{"compound": "413 MAX phase AlTi4N3", "method": "PBEsol", "shear modulus [GPa]": 161, "Young's modulus [GPa]": 386, "observed": "shear modulus = 127 GPa (polycrystal, under 1 vol% TiN), Young's modulus = 310 GPa (polycrystal, 295 K, ultrasonic pulse-echo)"}
{"compound": "Hg2CdZnS4", "space_group": "Pmn21", "method": "HSE06", "theoretical band gap [eV]": 1.5}
{"compound": "La3Ga3Al2SnO14", "space_group": "P321", "system": "(10-11) surface", "method": "r2SCAN", "surface energy [J/m2]": 1.4}
{"compound": "FeNi2B3", "space_group": "Cmcm", "method": "r2SCAN", "largest atomic moment [μB]": 1.61, "magnetisation [T]": 0.00, "size of the spin polarisation at Fermi level [%]": 0.00, "lead of parallel spins over the best other order [meV per magnetic atom]": -39}
{"compound": "BaSr3Sb4Se8F4", "space_group": "P1", "method": "r²SCAN+rVV10", "bulk modulus [GPa]": 28}
{"compound": "CdInGaGeN4", "space_group": "Pc", "method": "r2SCAN", "volume [Å³/atom]": 13}
{"compound": "rutile-type BeF2", "space_group": "P42/mnm", "method": "r2SCAN", "density [g/cm³]": 3.46, "cohesive energy [eV/atom]": 5.09, "observed": "BeF2 (amorphous, vitreous): density = 2 g/cm³; BeF2 (cristobalite): cohesive energy = 4.94 eV per atom"}
{"compound": "Ta3Sb", "space_group": "Pm-3n", "system": "(110) surface", "method": "r2SCAN", "work function [eV]": 4.3}
{"compound": "ReAlSi", "space_group": "I4mm", "method": "HSE06", "theoretical band gap [eV]": 0.8}
{"compound": "BaCu2O4", "space_group": "Fmmm", "method": "HSE06", "energy of formation [eV/atom]": -1.2}
{"compound": "Sr6MgNiAg4", "space_group": "Amm2", "method": "r2SCAN", "net moment [μB/atom]": 0.0}
{"compound": "CaVO3", "space_group": "P21/c", "method": "r²SCAN+U", "energy of formation [eV/atom]": -2.9}